Calculated properties

Task: estimate the r2SCAN result for V3InO6 (space group R3).
Answer: calculated band gap Eg 0.00 eV

Task: estimate the HSE06 result for a TiNb₂Si₂(100) slab (space group No. 127) (d_slab = 10.0 Å).
Answer: calculated band gap Eg 0.00 eV

Q: What does r2SCAN give for WPt (space group No. 51)?
A: The calculated band gap Eg is 0.00 eV.

Task: estimate the HSE06 result for a slab cut parallel to the (111) plane of TiAl₃ (titanium trialuminide) (t ≈ 11 Å, outermost Al atoms replaced with Pt).
Answer: calculated band gap Eg 0.00 eV

Task: estimate the HSEsol result for a Sc₂NiAl₄Ge₂(001) slab (space group No. 139) (d_slab = 9.3 Å).
Answer: calculated band gap Eg 0.00 eV

Task: estimate the r2SCAN result for an In₂PSb(010) slab (space group No. 8) (d_slab = 8.8 Å).
Answer: calculated band gap Eg 1.34 eV

Q: What does HSE06 give for a HgZnSSe(010) slab (space group No. 6) (d_slab = 18.1 Å)?
A: The calculated band gap Eg is 1.64 eV.

Task: estimate the LDA result for a NbNi₄P₂(001) slab (space group No. 136) (d_slab = 8.8 Å).
Answer: calculated band gap Eg 0.00 eV

Q: What does HSE06 give for a NaAgF₂(100) slab (space group No. 12) (d_slab = 10.9 Å)?
A: The calculated band gap Eg is 3.66 eV.

Task: estimate the r2SCAN result for SrLa2SnO6 (space group R3).
Answer: calculated band gap Eg 4.36 eV

Task: estimate the HSE06 result for a LaAgCuGe₂(100) slab (space group No. 119) (d_slab = 6.4 Å).
Answer: calculated band gap Eg 0.00 eV

Task: estimate the HSE06 result for Pt₂Zn₄AlSi (space group No. 187).
Answer: calculated band gap Eg 0.00 eV

Q: What does PBEsol give for the (110) surface of NaCoF3 (space group Cmcm) (5.7 Å film) (remark: doubtful: two programs disagree under PBEsol)?
A: The calculated band gap Eg is 0.28 eV.

Q: What does HSE06 give for a BaRh₂B₂(101) slab (space group No. 139) (d_slab = 3.7 Å)?
A: The calculated band gap Eg is 0.00 eV.

Task: estimate the HSE06+D3 result for a sheet of HgB2C8N8 (space group P-3m1) (2 layers).
Answer: calculated band gap Eg 6.16 eV

Q: What does HSEsol give for AgNO₃ (silver nitrate) (space group No. 18)?
A: The calculated band gap Eg is 3.90 eV.

Q: What does HSE12s give for the (001) surface of BaMgAg (space group Pnma) (17.9 Å film)?
A: The calculated band gap Eg is 0.00 eV.

Q: What does r2SCAN give for a BeCd₄Te₅(100) slab (space group No. 44) (d_slab = 8.9 Å)?
A: The calculated band gap Eg is 2.07 eV.

Task: estimate the HSE06 result for a Mg₂BN₂Br(001) slab (space group No. 15) (d_slab = 12.2 Å).
Answer: calculated band gap Eg 4.22 eV

Task: estimate the r2SCAN+rVV10 result for Ge2Bi3SbTe8 (space group Pm).
Answer: calculated band gap Eg 0.67 eV

Task: estimate the HISS+SOC result for the (010) surface of YTaN2O (space group Pmc21) (18.4 Å film).
Answer: calculated band gap Eg 3.81 eV
Experiment gives bulk YTaN2O (alloy, Pnma) a band gap of 2.1 eV (diffuse reflectance).

Task: estimate the PBEsol result for a Pd₃Cu₇(100) slab (space group No. 12) (d_slab = 12.9 Å).
Answer: calculated band gap Eg 0.00 eV

Q: What does HSE06 give for the (001) surface of YAgSe2 (space group P-421m) (12.8 Å film)?
A: The calculated band gap Eg is 2.42 eV.

Task: estimate the HSE06 result for HfZr2AlC (space group Cmc21).
Answer: calculated band gap Eg 0.00 eV

Task: estimate the HSE06 result for the (11-20) surface of Cd2Zn3S2Se3 (space group R3m) (4.0 Å film).
Answer: calculated band gap Eg 3.24 eV

Q: What does HISS give for a CoAuCu₄Sn₆(101̄0) slab (space group No. 164) (d_slab = 10.6 Å)?
A: The calculated band gap Eg is 0.00 eV.

Q: What does PBEsol give for a Hf₂RuGe₂(100) slab (space group No. 127) (d_slab = 6.4 Å)?
A: The calculated band gap Eg is 0.00 eV.

Task: estimate the LDA result for a slab cut parallel to the (112̄0) plane of SrCu (around 8 Å in thickness).
Answer: calculated band gap Eg 0.00 eV

Task: estimate the HISS result for the (100) surface of BaIrRhP2 (space group I-4m2) (3.9 Å film).
Answer: calculated band gap Eg 0.00 eV

Task: estimate the LDA result for an Al₂Ge₂O₇(010) slab (space group No. 14) (d_slab = 9.6 Å).
Answer: calculated band gap Eg 2.90 eV

Q: What does r2SCAN+rVV10 give for Zr₂Si (dizirconium silicide) (space group No. 139)?
A: The calculated band gap Eg is 0.00 eV.
Experimentally, Zr2Si (tetragonal, I4/mcm) has a band gap of 0 eV (metallic, no gap).

Q: What does HSE12 give for an In₂STe₂(100) slab (space group No. 44) (d_slab = 4.4 Å)?
A: The calculated band gap Eg is 2.79 eV.